DFT results

Task: estimate the r2SCAN+rVV10 result for BiSiSe3 (space group R-3).
Answer: mean atomic volume 27.4 Å³/atom

Task: estimate the r2SCAN+rVV10 result for Mn5TeCl9 (space group P21212).
Answer: compression modulus 45 GPa

Q: What does r2SCAN+U give for CoSbO4 (space group P2/c)?
A: The G is 124 GPa and the E-modulus is 316 GPa.

Q: What does r²SCAN give for CuLaO3 (space group R-3c)?
A: The G is 69 GPa and the E-modulus is 184 GPa.

Q: What does r2SCAN+U give for CuGeO3 (space group P21/c)?
A: The density ρ is 5.98 g/cc and the energy relative to competing phases is 61 meV/atom.
Experiment gives CuGeO3 (Pmma) a density of 5.1 g/cm³ (300 K).

Q: What does r2SCAN+rVV10 give for FeCd2AgTe4 (space group I-42m)?
A: The G is 12 GPa and the E-modulus is 33 GPa.

Task: estimate the r2SCAN+rVV10 result for NbNF2 (space group Pna21).
Answer: enthalpy of formation -2.40 eV atom⁻¹

Task: estimate the r²SCAN result for WNbZrN5 (space group P4/mmm).
Answer: mean atomic volume 13.8 Å³/atom

Task: estimate the r²SCAN result for aluminium phosphate (space group P32).
Answer: r2SCAN-calculated ε_inf 2.29
Experimentally, AlPO4 (P3221) has an electronic permittivity of 2.32 (in the basal plane, optical value quoted from Weber's handbook).

Task: estimate the GGA-PBEsol result for the CoMn3Sc2 (10-12) surface (space group P63/mmc) (no spin).
Answer: E_vac − E_F 3.65 eV

Q: What does r²SCAN give for AuGeNbO5 (space group P3)?
A: The mean atomic volume is 12.0 Å³/atom.

Q: What does GGA-PBEsol give for FeMn (space group Pnma)?
A: The total magnetic moment per atom is 0.00 μB per atom.